First-principles data

With PBE, we obtain for Pb5CdTe6 (C2/m) (+3% uniaxial strain along [010]) a computed direct gap E$_{g}$,dir of 0.879 eV.
With PW91, we obtain for tantala (Cm) a computed direct gap E$_{g}$,dir of 3.269 eV. Experiment gives Ta2O5 (Amm2) a band gap of 4.0 eV (powder, diffuse reflectance).